* orthorhombic Sr2Ni2Si3 (Cmcm, No. 63): PBE largest local spin magnetic moment μ_spin 0.000 μ_B
* B4N3Sb (Pmm2): PBEsol calculated bandgap energy 0.00 eV
* B2NP (P-6m2): PET-MAD-S 1.6+D3(BJ) (machine-learned potential) lowest q = 0 optical phonon frequency ν_opt (minus sign if imaginary) -69.36 1/cm
* hexagonal LuAP (P63/mmc, No. 194), biaxial ε∥ = -1.5%, (10-10) plane: HSE06@PBE calculated direct band gap 5.945 eV
* Hf2TiC2N (I4mm): PBE enthalpy of formation -1.24 eV per atom
* VH2 (Fm-3m), on the lattice of TiH2: r2SCAN mean Fermi speed 3.598 10⁵ m/s, spin polarisation of the electronic states near the Fermi level 27.48 %, largest local spin magnetic moment μ_spin 1.649 μ_B
* orthorhombic magnesium germanium arsenide (Pna21, No. 33): r2SCAN enthalpy of formation -0.36 eV per atom
* orthorhombic ScPb2NbO6 (Pmm2, No. 25), +0.8% uniaxial strain parallel to [010]: LDA strain energy Es 0.595 meV per atom, stress along the uniaxial loading direction (positive for tension) 1.772 GPa
* orthorhombic PtCoSi2 (Pmc21, No. 26), +1.2% uniaxial strain parallel to [100]: PBE mean density of states in a window of roughly ±0.2 eV centred on EF 0.216 states/eV per atom, strain energy Es 0.764 meV per atom, stress along the uniaxial loading direction (positive for tension) 1.769 GPa
* tetragonal KBiTi2O6 (P4/mmm, No. 123): MACE-MPA-0 (machine-learned potential) enthalpy of formation -2.54 eV per atom
* monoclinic Mo2PtNiSi4 (Pm, No. 6): revPBE calculated bandgap energy 0.00 eV
* α-tin (Fd-3m, No. 227): PBEsol (remark: doubtful) mean density of states in a window of roughly ±0.2 eV centred on EF 0.070 states/eV per atom
* tetragonal PtCuTe2 (P4/mmm, No. 123): r2SCAN (remark: doubtful: it includes the strain energy of another functional's geometry) enthalpy of formation -0.08 eV per atom
* monoclinic Zr2TiPtSi4 (Pm, No. 6), biaxial ε∥ = +1%, (100) plane: r2SCAN largest Si–ligand distance in the first coordination shell 3.023 angstrom, out-of-plane strain ε⊥ for the (100) orientation -0.872 %
* Li2Pb5 (P4/mbm): LDA (VWN) (remark: doubtful: the k-mesh, or the interpolation on it, may be too coarse) mean density of states in a window of roughly ±0.4 eV centred on EF 0.414 states/eV per atom
* orthorhombic ordered Si0.125Ge0.875 (Pmm2, No. 25), strained +2.25% in shear between [100] and [010]: PBE (remark: without LO-TO splitting) maximum zone-center phonon frequency (no LO-TO splitting) 372 1/cm
* rhombohedral PdAu2In3 (R3m, No. 160): SCAN mean density of states in a window of roughly ±0.2 eV centred on EF 0.387 states/eV per atom
* MnFe2 (P-3m1), +1.5% biaxial strain in the (0001) plane, other dimensions held: LDA magnetization M 1.65 μB per atom
* monoclinic SnGeS2Te2 (Pm, No. 6): PBE+D3(BJ) a-axis lattice constant 5.910 angstrom, lattice parameter b 3.825 angstrom, c-axis length 6.698 angstrom, mass density 5.644 g/cm³, average distance from each atom to its closest neighbor 2.659 angstrom, angle between the a and c axes of the conventional cell 97.14 degrees
* trigonal MgBeO2 (P3m1, No. 156), +1.5% uniaxial strain parallel to [1-100]: LDA strain energy Es 0.959 meV per atom, stress along the uniaxial loading direction (positive for tension) 2.165 GPa
* cubic HfO2 (Fm-3m): PBEsol VRH shear modulus G 91.82 GPa, E_VRH 244.8 GPa, c11 564.5 GPa, c12 83.67 GPa, c44 41.79 GPa [measured: HfO2 (P21/c): shear modulus 109.2 GPa (powder, sonic resonance at room temperature); HfO2 (phase not stated): Young's modulus 220 GPa]
* cubic perovskite cesium cadmium fluoride, biaxial ε∥ = -2.4%, (001) plane: PET-OMAD-S+D3(BJ) (machine-learned potential) mean atomic volume 16.9 Å3/atom
* monoclinic CsH2SbO4 (P21, No. 4), biaxial ε∥ = -0.75%, (001) plane: revPBE calculated direct band gap 2.786 eV
* monoclinic chromium(II) bromide (C2/m, No. 12): rVV10 (remark: not the ground state) a-axis lattice constant 7.271 angstrom, lattice parameter b 3.669 angstrom, c-axis length 6.127 angstrom, mass density 4.322 g/cm³, average distance from each atom to its closest neighbor 2.556 angstrom, angle between the a and c axes of the conventional cell 95.27 degrees [measured: a = 7.099 Å (monoclinic ribbon-chain layered, distorted CdI2-type, single crystal, 100 K, single-crystal XRD, on the paper's own axes), density 4.36 g/cm³ (monoclinic)]
* tetragonal AgTe2Se (I4/mmm, No. 139): SevenNet-l3i5 (machine-learned potential) mean atomic volume 26.6 Å3/atom
* monoclinic TiWO5 (Pm, No. 6): r2SCAN mean density of states in a window of roughly ±0.2 eV centred on EF 0.067 states/eV per atom
* anosovite-type tantalum(V) nitride, biaxial ε∥ = -0.8%, (001) plane: PET-OMat-S (machine-learned potential) strain energy Es 2.472 meV per atom, average in-plane normal stress (+ tensile, − compressive) -3.781 GPa
* orthorhombic ordered LiCl0.75Br0.25 (Cmmm, No. 65), -1% uniaxial strain parallel to [100]: PBE largest Cl–ligand distance in the first coordination shell 2.630 angstrom, mean transverse strain ε_trans 0.236 %
* Cd2Zn3S5 (R3m): HSE03 calculated direct band gap 2.389 eV
* 2H-copper indium oxide: PET-OMAD-S (machine-learned potential) lowest q = 0 optical phonon frequency ν_opt (minus sign if imaginary) 25.70 1/cm
* rhombohedral indium manganite (R3m, No. 160): PBEsol (remark: not the ground state) mean density of states in a window of roughly ±0.2 eV centred on EF 0.171 states/eV per atom, spin polarisation of the electronic states near the Fermi level -11.88 %, largest local spin magnetic moment μ_spin 3.381 μ_B [measured: MnInO3 (P63cm): ordered moment 3.25 μB (for Mn, at 1.5 K, by neutron diffraction, on a powder)]
* orthorhombic Na2TaNbO6 (Pmm2, No. 25), external pressure of 12 GPa: WC calculated direct band gap 2.198 eV